## In₂Ga₄Se₃S₃ [No. 8]
PET-OMAD-S+D3(BJ) (machine-learned potential) results
remark: without LO-TO splitting
highest zone-center phonon: 332 cm-1

## orthorhombic MgGeN₂, (010) surface, 6.6 Å thick film
PET-OMAD-S (machine-learned potential) results
surface energy: 1.8 J/m2

## B1 ScN, (001) surface, 11.3 Å thick film
PBE0 results
ionization potential: 4.4 eV

## Al₁₂Ag₃Au [No. 229]
EAM (force field) results
elastic Debye temperature: 293.6 K

## Cu, (111) surface, 8.4 Å thick film
PBE+D3 results
surface energy: 2.2 J/m2
lab value: Cu (Fm-3m): mean surface energy = 1.65 J/m² (solid-vapor)

## Cd₃SSe₂ [No. 44], (010) surface, 6.4 Å thick film
r2SCAN results
remark: doubtful: it includes the strain energy of another functional's geometry
surface energy: 0.4 J/m2

## CdPbSSe [No. 119]
SevenNet-l3i5 (machine-learned potential) results
remark: doubtful: the cell and its end members may not have kept one structure
energy of mixing from Pb2SSe and Cd2SSe in the P4/mmm structure: 9.171 meV/atom

## rutile GeO₂ [No. 136], (001) surface, 7.2 Å thick film
HSE06@PBE results
calculated band gap: 2.2 eV
lab value: bulk GeO2 (rutile, P42/mnm): band gap = 4.6 eV

## rock salt GaN [No. 225], (001) surface, 6.4 Å thick film
revPBE+D3(BJ) results
work function: 4.5 eV
lab value: GaN (P63mc): work function = 4.1 eV

## orthorhombic GeS [No. 62], 2D sheet, thickness 1 layer
HSE06@PBE results
electron affinity: 3.0 eV
lab value: GeS (Pnma): electron affinity = 4.11 eV (photoemission ionisation energy minus band gap)

## Ba2ZrSnO6 [Fm-3m]
rigid-ion Morse (force field) results
bulk modulus: 166 GPa

## CaSeO₄ [No. 88], neutral vacant calcium site, 24-atom simulation cell
r2SCAN results
mean outward shift of the defect site's first shell of neighbours: 0.049 Å
largest shift of a host atom: 0.218 Å